First-principles data

At the HSE06+D3(BJ) level, Zr3Se2 in I4/mmm shows a DOS near E_F (about ±0.2 eV) of 0.286 states/eV per atom, an arithmetic mean of the Voigt and Reuss shear moduli of 69.09 GPa, a Hill Young's modulus E_H of 170.2 GPa, a single-crystal elastic constant C11 of 210.9 GPa, a single-crystal elastic constant C12 of 126.1 GPa and a single-crystal elastic constant C13 of 63.10 GPa.
According to MACE-MPA-0 (machine-learned potential), Ca2HgO3 in P-3m1 has a formation energy per atom of -2.2 eV per atom.
At the DFT (PBEsol) level, BaRhWO6 in P312 shows a DOS near E_F (about ±0.2 eV) of 0.531 states/eV per atom, a degree of spin polarisation around E_F of -78.63 % and a maximum local spin moment of 0.587 μ_B.
At the DFT (PBEsol) level, Sc3S4 in I-43d shows a formation energy per atom of -1.9 eV per atom.
At the vdW-DF-C09 level, LiNbS2 in P-6m2 shows a volume of 16 Å^3/atom. When LiNbS2 (P63/mmc) is measured, the volume is 15.49 Å³/atom (diffraction).
According to hybrid DFT (HSE06), Cr2TaNbC4 in Imma (Imma order with 46% unlike pairs) (remark: doubtful: it includes the strain energy of another functional's geometry) has an energy relative to the P2/m ordering of 19.53 meV atom⁻¹.
According to DFT (PBEsol), MoWCu2Rh2 in Imm2 has a volume of 14 Å^3/atom.
According to DFT (r2SCAN), MnReB8 in P2/m has a volume of 8 Å^3/atom.
At the BLYP level, Li2Al2SeS3 in P1 (P1 order with 58% unlike pairs) shows a calculated electronic band gap of 2.1 eV.
According to r2SCANh, SNF in P-42_1c (at 1 GPa) has a calculated minimum direct band gap of 4.750 eV and a median of the optical transition energies of 9.925 eV.
At the DFT (PBEsol) level, ZrPdCuTl in F-43m shows a volume of 17 Å^3/atom.
According to MACE-MPA-0 (machine-learned potential), Ti5TaSb2 in P-4m2 (+2% uniaxial strain along [001]) has a volume of 18 Å^3/atom.